[PET-OMAD-S (machine-learned potential)] TiTa (P4/mmm): cell volume per atom = 17.0 Å3/atom
[r2SCAN meta-GGA] CaZnGe (P-62m): cell volume per atom = 20.3 Å3/atom
[r2SCAN meta-GGA] ScTa₄Fe₅ (P4/mmm): cell volume per atom = 14.5 Å3/atom
[DFT (PBEsol)] Cd2SiO4 (Fddd): cell volume per atom = 12.5 Å3/atom
[rev-vdW-DF2] Sb₂Te₂Se (Cm): cell volume per atom = 31.0 Å3/atom [experimental value: Sb2Te2Se (R-3m): volume = 30.32 Å³/atom (302 K, diffraction)]
[rigid-ion Morse (force field)] ordered Sr₀.₇₅Ca₀.₂₅O (Pm3̄m): cell volume per atom = 16.2 Å3/atom
[PET-OMat-S (machine-learned potential)] WMn₂Si (Cmmm): cell volume per atom = 12.2 Å3/atom
[rVV10] ordered InGaSe₂.₅Te₀.₅ (Cm): cell volume per atom = 28.2 Å3/atom